Computed values

Crystal, Symmetry, System, Functional, Remark, Result, experiment
Sr2NCl (strontium nitride chloride), "R-3m, #166", -4.5% equibiaxial strain in (0001), PET-MAD-S 1.6 (machine-learned potential), -, V/N 21.7 A^3/atom, unstrained Sr2NCl (R-3m): volume 22.81 Å³/atom (diffraction)
NiIr7, "C2/m, #12", +2.4% equibiaxial strain in (100), GFN1-xTB (tight binding), -, E(ε) − E(0) 17.53 meV atom⁻¹; mean biaxial stress (tension positive) 6.710 GPa, -
PtCrTe4, "P2/m, #10", at a pressure of 4 GPa, GGA-PBE, -, magnetic moment per atom 0.46 μ_B/atom, -
I2O5, P21/c, +3% biaxial strain in the (010) plane, MACE-MPA-0 (machine-learned potential), -, E(ε) − E(0) 3.958 meV atom⁻¹; mean biaxial stress (tension positive) 1.132 GPa, -
Ti2Nb3CN4, Immm, +1.2% biaxial strain in the (010) plane, PET-OMAD-S (machine-learned potential), -, E(ε) − E(0) 5.737 meV atom⁻¹; mean biaxial stress (tension positive) 7.231 GPa, -
ZrTi2SnS8, -, "sheet, +4% biaxial strain in its plane", PW91, -, EA 5.89 eV, -
Al2RhTi, "I4/mmm, #139", -, SevenNet-0 (machine-learned potential), doubtful, C44 46.25 GPa; ν (Hill average) 0.447; longitudinal sound speed in the polycrystalline material 5.566 km s⁻¹; polycrystalline transverse sound velocity 1.729 km s⁻¹; θD^el 238.4 K, -
InGa4AlN6, P3m1, -, MS2, doubtful: it includes the strain energy of another functional's geometry, formation energy from the elements -0.48 eV atom⁻¹, -